Calculated properties

r2SCAN+rVV10 predicts that CoS2 in Pa-3 has a magnetization M of 0.33 μB per atom. When it is measured, the saturation moment per atom is 0.27 μB (pyrite, given as unpaired electrons per Co, saturation magnetization). PBEsol+DMFT at 600 K, paramagnetic predicts that MgMnO2 in R-3m (double counting: following, kelvin: 600) has a PM-phase electronic gap within DMFT of 3.9 eV, a largest persistent on-site moment along one axis in the paramagnetic DMFT solution of 4.8 μ_B and a largest DMFT instantaneous on-site magnetic moment (z component) of 4.86 μ_B. r2SCAN meta-GGA predicts that LuSc2Pt4In in R-3m has a magnetization M of 0.00 μB per atom. r2SCAN meta-GGA gives Na2Fe5O8 in P2/m (remark: the magnetic order is undecided) a magnetization M of 0.00 μB per atom. HSE06 hybrid DFT predicts that Na2Cu8Se5 in P3m1 has an atomic volume of 18.4 Å³/atom. DFT (PBE) predicts that KRuO4 in I41/a has an enthalpy of formation of -1.17 eV per atom. r2SCAN+U gives CaFeVO5 in C2/c an atomic volume of 12.3 Å³/atom. DFT (PBE) gives TiS in P-6m2 a D_calc of 4.46 g/cm3, a cohesive energy of 5.66 eV per atom and a density of states at the Fermi energy of 0.17 per eV per atom. In the lab, TiS (hexagonal, P63/mmc) shows a density of 4.46 g/cm³ (theoretical density). r2SCAN+U+rVV10 predicts that Mn2F5 in C2/c has an atomic volume of 13.1 Å³/atom. r2SCAN meta-GGA predicts that Hg3SnF6 in C2/m has a D_calc of 7.78 g/cm3, a decomposition energy ΔEd (compound minus competing phases) of -22 meV per atom and a cohesive energy of 2.93 eV per atom. r2SCAN meta-GGA predicts that KMnGa2As in P4/mmm has a D_calc of 4.68 g/cm3, a decomposition energy ΔEd (compound minus competing phases) of 26 meV per atom, a cohesive energy of 2.94 eV per atom and a density of states at the Fermi energy of 0.17 per eV per atom. HSEsol predicts that PbBr2 in Fm-3m has a calculated minimum vertical gap between the valence and conduction bands of 3.82 eV and a D_calc of 6.34 g/cm3. As measured, PbBr2 (Pnma) has a band gap of 4.1 eV (8 K, two-photon excitation spectroscopy) and a density of 6.66 g/cm³. r2SCAN meta-GGA predicts that Zr2O(PO4)2 in I4/m has a calculated band gap Eg of 5.33 eV. r2SCAN meta-GGA gives K2CoO3 in C2/m an atomic volume of 17.6 Å³/atom. HSE06 hybrid DFT predicts that LiLa2TaO6 in I4/m has a calculated minimum vertical gap between the valence and conduction bands of 5.09 eV. r2SCAN+U predicts that Rb2MnCl5 in P4/mmm has an atomic volume of 30.9 Å³/atom.